Calculated properties

Calculations on BiCsNb₂O₇ (P4/mmm, No. 123) with r2SCAN yield a volume per atom of 16 Å3/atom.
With PBE+U, we obtain for Cs2NaFeF6 (Fm-3m) a volume per atom of 17 Å3/atom. Experimentally, Cs2NaFeF6 (Fm-3m) has a volume of 16.68 Å³/atom (diffraction).
With r2SCAN, we obtain for CdZnS2 (P-4m2) a volume per atom of 22 Å3/atom.
With SevenNet-0 (machine-learned potential), we obtain for HfO₆RuSr₂ (I4/m, No. 87) (biaxial ε∥ = -2%, (100) plane) a volume per atom of 13 Å3/atom.